PET-OMat-S (machine-learned potential) predicts that tetragonal RuSrO3 (space group I4/mcm) (ε_[100] = +1.5%, uniaxial) has an atomic volume of 12 Å^3/atom. Experimentally, unstrained RuSrO3 (Pnma) has a volume of 12.08 Å³/atom (diffraction).